Simulation summary

When Co₃GeSi [Cmcm] (antiferromagnetic order between adjacent (100) planes) is calculated with DFT-PBEsol, the magnetization M is 0.0 Bohr magnetons per atom. We ran WC on RhAgF₆ [R-3] and found that its magnetization M is 0.2 Bohr magnetons per atom. When NbCo₂ [C2/m] is calculated with DFT-PBEsol, the magnetization M is 0.0 Bohr magnetons per atom. When MnPt₄Cu₃ [Pmmm] is calculated with DFT-PBEsol, the magnetization M is 0.5 Bohr magnetons per atom. When Pd2Co3In3 [P-62m] is calculated with rev-vdW-DF2, the magnetization M is 0.5 Bohr magnetons per atom. When WNi7 [Fm-3m] is calculated with LDA (VWN) (remark: doubtful), the magnetization M is 0.0 Bohr magnetons per atom. We ran r²SCAN-L on La4MnPdN4 [Cmmm] and found that its magnetization M is 0.3 Bohr magnetons per atom. When Y2Ru2O7 [Fd-3m] is calculated with optPBE-vdW, the magnetization M is 0.3 Bohr magnetons per atom. We ran DFT-PBEsol on CuInCr₄Se₈ [F-43m] (FM configuration) and found that its magnetization M is 0.9 Bohr magnetons per atom. We ran MS2 on TiFe₃Al₂ [P4/mmm] and found that its magnetization M is 0.3 Bohr magnetons per atom. We ran PBEsol+SOC on UAsTe [I4/mmm] (remark: doubtful) and found that its magnetization M is 0.5 Bohr magnetons per atom. Experiment gives it a saturation moment per atom of 0.43 μB (magnetization). When MgMoF6 [P-31c] (-0.8% biaxial strain in the (0001) plane) is calculated with DFT-PBEsol, the magnetization M is 0.2 Bohr magnetons per atom.